Computed values

At the r2SCAN+rVV10 level, CuMgHg2GaTe5 in C2221 shows a rigidity modulus of 17 GPa and a Young's modulus E of 44 GPa.
At the r2SCAN+rVV10 level, InAs2O6 in P-31m shows an a-axis plasma frequency of 3.09 eV, a plasma frequency ω_p along b of 3.09 eV, a plasma frequency ω_p along c of 1.78 eV and a maximum plasma frequency over all directions of 3.09 eV.
At the AMSET without the carriers' screening of phonons (r2SCAN's bands fitted to HSE06's, with spin-orbit coupling) level, Au3AsS3 in R3c (temperature: 600, bands: hse06, carriers: electrons, doping: 19) shows an AMSET-predicted Seebeck coefficient α at 600 K for 10¹⁹ cm⁻³ electron doping of -434 μV/K, an AMSET power factor at 600 K and optimal electron doping of 54.3 μW/(cm K²), an AMSET power factor at 600 K and optimal electron doping along the most favourable axis of 56.5 μW/(cm K²), an AMSET n-type PF_best/PF_worst at 600 K and the optimal doping for the best axis of 1.1 and a zT_max (n-type, 600 K, assumed κ_lat) of 1.74.
According to strained cells' levels (r2SCAN, without spin-orbit coupling), MgZnSb4 in Pc (temperature: 900, bands: hse06, carriers: holes, doping: 19) has a valence-band deformation potential of 0.5 eV.
At the r2SCAN level, TiV5C6 in C2/m shows a calculated bandgap energy of 0.0 eV.
At the r2SCAN+rVV10 level, PrRhO3 in Pnma (remark: 4f moments left out) shows a net magnetic moment μ of 0.0 Bohr magnetons per atom.
According to r2SCAN+rVV10, GePo in P213 has a V/N of 29 Å^3/atom.
At the r2SCAN+U+rVV10 level, HfV2O7 in R-3 shows an E_f of -2.8 eV atom⁻¹.
According to Boltzmann equation in r2SCAN, Pb7Mn2Si6O21 in R-3 (temperature: 300) has an average frequency-normalised phonon broadening at 300 K at the r2SCAN level of 4.9 % and a wave-like tunneling fraction of the lattice thermal conductivity at 300 K calculated with r2SCAN of 49 %.
According to phonons alone in PBEsol, at 300 K, Fe4AlSi3 in Im-3m has a 300 K mean free path of conduction electrons of 21.6 nm.
According to Boltzmann equation in r2SCAN, with Y's mass set to 138.9, La2YGa2Al3O12 in I41/acd (temperature: 300, mass of: Y, mass: 138.9) has an orientation-averaged phonon thermal conductivity at 300 K from the Boltzmann transport equation using r²SCAN and a modified mass for one element of 6.48 W/m-K, a maximum directional κ_L at 300 K from the r2SCAN phonon Boltzmann transport equation with one element's mass modified of 7.20 W/m-K, a lowest directional κ_L at 300 K (r2SCAN, phonon BTE, mass of one element altered) of 6.11 W/m-K, a κ_L,max/κ_L,min at 300 K (r²SCAN, BTE, mass of one element modified) of 1.18, a mean phonon thermal conductivity of the isotopically pure crystal at 300 K from the Boltzmann transport equation in r2SCAN, with the mass of one element altered of 6.48 W/m-K and a mean relative phonon linewidth at 300 K (BTE, r2SCAN, one element's mass changed) of 1.57 %.
According to phonons alone in PBEsol, at 300 K, Re2OsB6 in P63/mmc has a 300 K mean free path of conduction electrons of 20.5 nm.
At the r2SCAN+U level, SrPb2Zn3W2O12 in I41/acd shows a net magnetic moment μ of 0.0 Bohr magnetons per atom.
At the r2SCAN, with independent particles level, HfZrAu4 in P4/mmm shows an optical constant k of the film at 248 nm of 2.24 and a n_film(248 nm) of 2.79.
According to a learned potential, quasi-harmonic to first order, on a structure that the potential relaxed and DFT didn't, Cs2PbZnF6 in Fm-3m has a MLIP-predicted c-axis CTE at 300 K of 17.1 ×10⁻⁶ K⁻¹.
As measured, WMoSe2S2 (alloy, P63/mmc) has an optical gap of 1.74 eV (nanostructure, UV-Vis absorbance). According to HSE06+D3, WMoSe2S2 in P-6m2 has a calculated minimum direct band gap of 1.00 eV, a theoretical density of 7.80 g cm⁻³ and a decomposition energy ΔE_d (compound minus competing phases) of 49 meV atom⁻¹.
At the r2SCAN+U level, MnPdPt2O6 in Cmmm (temperature: 300) (remark: without scattering by spins) shows a r2SCAN+U Boltzmann-transport lattice thermal conductivity κ_l along the highest-κ direction at 300 K of 39.39 W/m-K, a directionally averaged isotopically pure lattice thermal conductivity κ_lat at 300 K from the Boltzmann transport equation with r²SCAN+U of 29.26 W/m-K, a κ_L along a at 300 K (BTE, r2SCAN+U) of 27.08 W/m-K, a b-axis κ_L at 300 K from the phonon BTE with r2SCAN+U of 19.67 W/m-K and a c-axis lattice thermal conductivity at 300 K from the Boltzmann transport equation with r2SCAN+U of 39.39 W/m-K.
According to PBE0, calcium-ferrite-type CaGa2O4 in Pnma has a calculated minimum direct band gap of 5.91 eV, a calculated band gap in the presence of spin-orbit coupling of 5.82 eV, a theoretical density of 5.63 g cm⁻³ and a decomposition energy ΔE_d (compound minus competing phases) of 42 meV atom⁻¹.
At the r2SCAN+U level, CsCoGe2O6 in P-31m shows a rigidity modulus of 38 GPa and a Young's modulus E of 98 GPa.
According to a learned potential, harmonic, on a structure that the potential relaxed and DFT didn't, AlCr12Rh7O48 in R3 has a MLIP-predicted lowest ω_opt(Γ) (< 0 if imaginary) of 53 cm^-1, a ML-potential frequency of the top Gamma-point phonon excluding the LO shift of 1039 cm^-1, a phonon ω_min over cell-doubling q (ML potential, < 0 if imaginary) of 32 cm^-1, a frequency of the most unstable phonon mode with a machine-learned interatomic potential (negative, or 0 if all modes are stable) of 0 cm^-1, an upper limit of the phonon spectrum predicted by an ML potential of 1040 cm^-1 and a mean phonon frequency ⟨ω⟩ (MLIP) of 430 cm^-1.
At the r2SCAN+rVV10 level, InGeTe in R-3m shows a bulk modulus of 29 GPa.
Experimentally, K2NpO4 (phase not stated) has a formation enthalpy of -1784.3 kJ/mol (298.15 K). According to r2SCAN+U, K2NpO4 in I4/mmm has an E_f of -2.7 eV atom⁻¹.
According to r2SCAN+rVV10, SnGeS2 in Pmc21 has an E_f of -0.4 eV atom⁻¹.
According to r2SCAN, CaAs2O6 (10-14) in P63/mcm has an E_vac − E_VBM of 7.4 eV.